## GaAlP2 (R3m), at 6 GPa
PBEsol on HSE06 bands + spin-orbit coupling results
electron mobility at 300 K (mean over directions): 396.5 cm²/(V s)
electron mobility at 300 K (in the basal plane): 374.8 cm²/(V s)
electron mobility at 300 K (along c): 439.9 cm²/(V s)
hole mobility at 300 K (mean over directions): 178.5 cm²/(V s)
hole mobility at 300 K (in the basal plane): 193.8 cm²/(V s)
hole mobility at 300 K (along c): 147.8 cm²/(V s)

## NbOsSb (F-43m)
PBEsol on HSE06 bands + spin-orbit coupling results
electron mobility at 300 K (mean over directions): 370.4 cm²/(V s)
hole mobility at 300 K (mean over directions): 122.6 cm²/(V s)

## SnSi2 (I41/amd)
PBEsol on HSE06 bands + spin-orbit coupling results
remark: doubtful
electron mobility at 300 K (mean over directions): 1669 cm²/(V s)
electron mobility at 300 K (along c): 1001 cm²/(V s)
electron mobility at 300 K (in the strained plane, on average): 1502 cm²/(V s)
hole mobility at 300 K (along c): 3984 cm²/(V s)

## InAlN2 (R3m)
PBEsol on HSE06 bands + spin-orbit coupling results
electron mobility at 300 K (mean over directions): 1303 cm²/(V s)
electron mobility at 300 K (in the basal plane): 1233 cm²/(V s)
electron mobility at 300 K (along c): 1441 cm²/(V s)
electron mobility at 300 K (in the strained plane, on average): 1337 cm²/(V s)
electron mobility at 300 K (normal to the strained plane): 1233 cm²/(V s)
hole mobility at 300 K (mean over directions): 52.18 cm²/(V s)

## AlBN2 (Pmc21)
PBEsol on HSE06 bands + spin-orbit coupling results
electron mobility at 300 K (mean over directions): 97.77 cm²/(V s)
hole mobility at 300 K (mean over directions): 57.21 cm²/(V s)

## Al3BN3P (P3m1)
PBEsol on HSE06 bands + spin-orbit coupling results
electron mobility at 300 K (mean over directions): 73.98 cm²/(V s)
electron mobility at 300 K (in the basal plane): 90.09 cm²/(V s)
electron mobility at 300 K (along c): 41.76 cm²/(V s)
hole mobility at 300 K (mean over directions): 104.7 cm²/(V s)
hole mobility at 300 K (in the basal plane): 157.0 cm²/(V s)
hole mobility at 300 K (along c): 0.002 cm²/(V s)

## Al3NAs2 (I-4m2), +1.5% [110] uniaxial strain
PBEsol on HSE06 bands + spin-orbit coupling results
electron mobility at 300 K (mean over directions): 1350 cm²/(V s)
electron mobility at 300 K (along the stress): 1093 cm²/(V s)
electron mobility at 300 K (across the stress, on average): 1479 cm²/(V s)
hole mobility at 300 K (mean over directions): 251.5 cm²/(V s)
hole mobility at 300 K (along the stress): 275.5 cm²/(V s)
hole mobility at 300 K (across the stress, on average): 239.6 cm²/(V s)

## chalcopyrite-type ZnSiP2, +1.5% (001) biaxial strain
PBEsol on HSE06 bands + spin-orbit coupling results
electron mobility at 300 K (mean over directions): 559.9 cm²/(V s)
electron mobility at 300 K (in the strained plane, on average): 718.1 cm²/(V s)
electron mobility at 300 K (normal to the strained plane): 243.5 cm²/(V s)
hole mobility at 300 K (in the strained plane, on average): 478.8 cm²/(V s)
measured: ZnSiP2 (I-42d): electron mobility 100 cm²/(V s) (n-type, 1e17-1e18 cm-3); unstrained ZnSiP2 (I-42d): hole mobility 25 cm²/(V s) (295 K)

## trigonal Se, -3% (0001) biaxial strain
PBEsol on HSE06 bands + spin-orbit coupling results
electron mobility at 300 K (mean over directions): 524.3 cm²/(V s)
electron mobility at 300 K (in the strained plane, on average): 366.3 cm²/(V s)
electron mobility at 300 K (normal to the strained plane): 840.5 cm²/(V s)
hole mobility at 300 K (mean over directions): 70.48 cm²/(V s)
hole mobility at 300 K (in the strained plane, on average): 46.09 cm²/(V s)
hole mobility at 300 K (normal to the strained plane): 119.3 cm²/(V s)
measured: Se (trigonal, P3121): hole mobility 0.15 cm²/(V s) (single crystal, 1e+14 carriers per cm³, 298 K, Hall mobility, approximate, thermally activated mobility, not lattice-limited, Hall effect and conductivity); unstrained Se (P3121): electron mobility 2 cm²/(V s) (293 K)

## Y2O2Te (P-3m1)
PBEsol on HSE06 bands + spin-orbit coupling results
electron mobility at 300 K (mean over directions): 88.23 cm²/(V s)
electron mobility at 300 K (in the basal plane): 87.95 cm²/(V s)
electron mobility at 300 K (along c): 88.79 cm²/(V s)
hole mobility at 300 K (mean over directions): 93.63 cm²/(V s)
hole mobility at 300 K (in the basal plane): 129.6 cm²/(V s)
hole mobility at 300 K (along c): 21.67 cm²/(V s)

## Sr2AuAs (R-3m)
PBEsol on HSE06 bands + spin-orbit coupling results
electron mobility at 300 K (mean over directions): 213.8 cm²/(V s)
electron mobility at 300 K (in the basal plane): 176.3 cm²/(V s)
electron mobility at 300 K (along c): 288.7 cm²/(V s)

## Sc2GaAlN4 (P2/m)
PBEsol on HSE06 bands + spin-orbit coupling results
electron mobility at 300 K (mean over directions): 333.4 cm²/(V s)
electron mobility at 300 K (along the stress): 296.9 cm²/(V s)
electron mobility at 300 K (across the stress, on average): 351.7 cm²/(V s)
hole mobility at 300 K (mean over directions): 171.0 cm²/(V s)
hole mobility at 300 K (along the stress): 348.0 cm²/(V s)
hole mobility at 300 K (across the stress, on average): 82.56 cm²/(V s)

## Al3P2Sb (I-4m2), -1% (001) biaxial strain
PBEsol on HSE06 bands + spin-orbit coupling results
electron mobility at 300 K (mean over directions): 465.9 cm²/(V s)
electron mobility at 300 K (in the strained plane, on average): 416.2 cm²/(V s)
electron mobility at 300 K (normal to the strained plane): 565.1 cm²/(V s)
hole mobility at 300 K (mean over directions): 419.8 cm²/(V s)
hole mobility at 300 K (in the strained plane, on average): 526.3 cm²/(V s)
hole mobility at 300 K (normal to the strained plane): 206.8 cm²/(V s)

## InGaN2 (P-4m2)
PBEsol on HSE06 bands + spin-orbit coupling results
electron mobility at 300 K (mean over directions): 3213 cm²/(V s)
electron mobility at 300 K (in the basal plane): 3330 cm²/(V s)
electron mobility at 300 K (along c): 2979 cm²/(V s)
hole mobility at 300 K (mean over directions): 126.1 cm²/(V s)
hole mobility at 300 K (in the basal plane): 133.9 cm²/(V s)
hole mobility at 300 K (along c): 110.4 cm²/(V s)

## anti-K2NiF4-type Ca4As2O
PBEsol on HSE06 bands + spin-orbit coupling results
electron mobility at 300 K (mean over directions): 94.87 cm²/(V s)
electron mobility at 300 K (in the basal plane): 119.5 cm²/(V s)
electron mobility at 300 K (along c): 45.65 cm²/(V s)
hole mobility at 300 K (mean over directions): 41.81 cm²/(V s)
hole mobility at 300 K (in the basal plane): 36.88 cm²/(V s)
hole mobility at 300 K (along c): 51.67 cm²/(V s)

## cubic Ca2Ge, -1.5% (001) biaxial strain
PBEsol on HSE06 bands + spin-orbit coupling results
electron mobility at 300 K (mean over directions): 143.1 cm²/(V s)
electron mobility at 300 K (in the strained plane, on average): 150.7 cm²/(V s)
electron mobility at 300 K (normal to the strained plane): 127.7 cm²/(V s)

## HfAuGa (F-43m)
PBEsol on HSE06 bands + spin-orbit coupling results
electron mobility at 300 K (mean over directions): 331.3 cm²/(V s)
hole mobility at 300 K (mean over directions): 78.58 cm²/(V s)

## Sr3Se2Te (P-3m1)
PBEsol on HSE06 bands + spin-orbit coupling results
electron mobility at 300 K (mean over directions): 55.17 cm²/(V s)
electron mobility at 300 K (in the basal plane): 55.21 cm²/(V s)
electron mobility at 300 K (along c): 55.10 cm²/(V s)

## LiTiRuAs (F-43m)
PBEsol on HSE06 bands + spin-orbit coupling results
electron mobility at 300 K (mean over directions): 65.94 cm²/(V s)
hole mobility at 300 K (mean over directions): 71.81 cm²/(V s)

## LiSrSb (P-6m2)
PBEsol on HSE06 bands + spin-orbit coupling results
electron mobility at 300 K (mean over directions): 43.26 cm²/(V s)
electron mobility at 300 K (in the basal plane): 40.14 cm²/(V s)
electron mobility at 300 K (along c): 49.48 cm²/(V s)
hole mobility at 300 K (mean over directions): 81.51 cm²/(V s)
hole mobility at 300 K (in the basal plane): 104.6 cm²/(V s)
hole mobility at 300 K (along c): 35.37 cm²/(V s)

## Sc3InN4 (Cmmm)
PBEsol on HSE06 bands + spin-orbit coupling results
electron mobility at 300 K (mean over directions): 375.8 cm²/(V s)
electron mobility at 300 K (in the strained plane, on average): 305.4 cm²/(V s)
electron mobility at 300 K (normal to the strained plane): 516.4 cm²/(V s)
hole mobility at 300 K (mean over directions): 89.99 cm²/(V s)
hole mobility at 300 K (in the strained plane, on average): 95.81 cm²/(V s)
hole mobility at 300 K (normal to the strained plane): 78.35 cm²/(V s)

## BeHgS2 (P-4m2), -1.5% uniaxial strain along [001]
PBEsol on HSE06 bands + spin-orbit coupling results
electron mobility at 300 K (mean over directions): 207.9 cm²/(V s)
electron mobility at 300 K (along the stress): 223.8 cm²/(V s)
electron mobility at 300 K (across the stress, on average): 200.0 cm²/(V s)
hole mobility at 300 K (mean over directions): 33.03 cm²/(V s)
hole mobility at 300 K (along the stress): 41.11 cm²/(V s)
hole mobility at 300 K (across the stress, on average): 29.00 cm²/(V s)

## InAlO3 (R3m), -2.4% biaxial strain in the (11-20) plane
PBEsol on HSE06 bands + spin-orbit coupling results
electron mobility at 300 K (mean over directions): 306.1 cm²/(V s)
electron mobility at 300 K (in the strained plane, on average): 293.8 cm²/(V s)
electron mobility at 300 K (normal to the strained plane): 330.8 cm²/(V s)

## zinc-blende AlAs (F-43m), -0.5% biaxial strain in the (111) plane
PBEsol on HSE06 bands + spin-orbit coupling results
electron mobility at 300 K (mean over directions): 485.4 cm²/(V s)
electron mobility at 300 K (in the strained plane, on average): 472.7 cm²/(V s)
electron mobility at 300 K (normal to the strained plane): 510.9 cm²/(V s)
hole mobility at 300 K (mean over directions): 231.1 cm²/(V s)
hole mobility at 300 K (in the strained plane, on average): 286.0 cm²/(V s)
hole mobility at 300 K (normal to the strained plane): 121.1 cm²/(V s)
measured: unstrained AlAs (cubic, F-43m): electron mobility 180 cm²/(V s) (300 K); unstrained AlAs (zincblende, F-43m): hole mobility 100 cm²/(V s)

## GaAl3N4 (P3m1), -0.75% [0001] uniaxial strain
PBEsol on HSE06 bands + spin-orbit coupling results
electron mobility at 300 K (mean over directions): 859.6 cm²/(V s)
electron mobility at 300 K (along the stress): 601.0 cm²/(V s)
electron mobility at 300 K (across the stress, on average): 988.9 cm²/(V s)
hole mobility at 300 K (mean over directions): 23.65 cm²/(V s)
hole mobility at 300 K (along the stress): 0.507 cm²/(V s)
hole mobility at 300 K (across the stress, on average): 35.22 cm²/(V s)
measured: Al0.75Ga0.25N (alloy, P63mc): electron mobility 26 cm²/(V s) (film, doped, 5.6e+18 carriers per cm³, 295 K, Hall mobility, Hall effect)

## GeSiC2 (R3m)
PBEsol on HSE06 bands + spin-orbit coupling results
remark: doubtful
electron mobility at 300 K (mean over directions): 880.1 cm²/(V s)
electron mobility at 300 K (in the basal plane): 778.9 cm²/(V s)
electron mobility at 300 K (along c): 1083 cm²/(V s)
hole mobility at 300 K (mean over directions): 325.2 cm²/(V s)
hole mobility at 300 K (in the basal plane): 462.0 cm²/(V s)
hole mobility at 300 K (along c): 51.76 cm²/(V s)

## LiYRhP (F-43m)
PBEsol on HSE06 bands + spin-orbit coupling results
remark: doubtful
electron mobility at 300 K (mean over directions): 57.65 cm²/(V s)

## BeZn2O3 (Imm2)
PBEsol on HSE06 bands + spin-orbit coupling results
electron mobility at 300 K (mean over directions): 207.1 cm²/(V s)

## KLiZnS2 (I-4m2)
PBEsol on HSE06 bands + spin-orbit coupling results
electron mobility at 300 K (mean over directions): 101.4 cm²/(V s)
electron mobility at 300 K (in the basal plane): 112.3 cm²/(V s)
electron mobility at 300 K (along c): 79.63 cm²/(V s)

## BeCdO2 (I-42d)
PBEsol on HSE06 bands + spin-orbit coupling results
electron mobility at 300 K (mean over directions): 114.5 cm²/(V s)
electron mobility at 300 K (in the basal plane): 126.1 cm²/(V s)
electron mobility at 300 K (along c): 91.31 cm²/(V s)
electron mobility at 300 K (along the stress): 126.1 cm²/(V s)
electron mobility at 300 K (across the stress, on average): 108.7 cm²/(V s)

## LiHfIrGe (F-43m)
PBEsol on HSE06 bands + spin-orbit coupling results
electron mobility at 300 K (mean over directions): 68.62 cm²/(V s)

## K2LiP (R3m)
PBEsol on HSE06 bands + spin-orbit coupling results
electron mobility at 300 K (mean over directions): 168.9 cm²/(V s)
electron mobility at 300 K (in the basal plane): 167.6 cm²/(V s)
electron mobility at 300 K (along c): 171.5 cm²/(V s)